Calculated properties

Ta2NbGe3 in P-3m1 by PBEsol => computed Eg 0.00 eV
tetratantalum hafnium pentacarbide in C2/m by MS2 => computed Eg 0.00 eV
AlGaAsSb in Pmm2 by HSE06@PBE => computed Eg 0.73 eV
SrPbHf2O6 in Pmm2 by HSE06 => computed Eg 4.62 eV
Au4Pb2P3Sb in Cm, +2% uniaxial strain along [100] by PBEsol => computed Eg 0.00 eV
Ga2In3YN6 in P3m1, on the lattice of YSc3Ga2N6 by r2SCAN0 => computed Eg 3.11 eV
ZnMgO2 in Pmc21 by PBE+D3(BJ)+U => computed Eg 2.63 eV [measured: ZnMgO2 (alloy, P63mc): band gap 4.5 eV (film)]
MnMgCaO4 in Fmm2 by PBE0 => computed Eg 3.19 eV
Ru2Ba3NaO9 in P63/mmc by r2SCAN (remark: not the ground state) => computed Eg 0.00 eV
Al2LuYO6 in I-42m, on the lattice of LaLuAl2O6 by LDA => computed Eg 3.63 eV
Sn2CGe in Pmn21 by PBEsol => computed Eg 0.00 eV
VNaSe2 in R-3m by RPBE => computed Eg 0.00 eV
Pb2CdMgO4 in I4mm by LDA => computed Eg 0.20 eV
MoWNb2S8 in Pmm2, -1% biaxial strain in the (010) plane by r2SCAN => computed Eg 0.00 eV
Ta2HfC2Si in P3m1, +3% shear strain between [0001] and [1-100] by LDA => computed Eg 0.00 eV
GaBNAs in P3m1 by r2SCAN+rVV10 => computed Eg 0.00 eV
AlB2-type niobium diboride, at 5 GPa by rSCAN => computed Eg 0.00 eV [measured: NbB2 (P6/mmm) at ambient pressure: band gap 0 eV (a metal, no gap)]
SnAu2InAg in P3m1, at 4 GPa by LDA => computed Eg 0.00 eV
Zn4S3Se in P3m1, +2% uniaxial strain along [0001] by HSE06@PBE => computed Eg 2.76 eV
SnPbSeTe in P4/mmm, +3.6% shear strain between [110] and [001] by WC => computed Eg 0.00 eV
Ti2LuScO6 in P-3m1 by vdW-DF-C09 => computed Eg 0.00 eV
PtHf3S8 in R-3m by PBE => computed Eg 0.51 eV
wurtzite lithium bromide in P63mc by GW (G0W0 from PBE) => computed Eg 7.35 eV [measured: LiBr (rock salt, Fm-3m): band gap 7.6 eV (mostly low-temperature values)]
Sr2K5Sb3 in I4/mmm by PBE+D3(BJ) => computed Eg 0.50 eV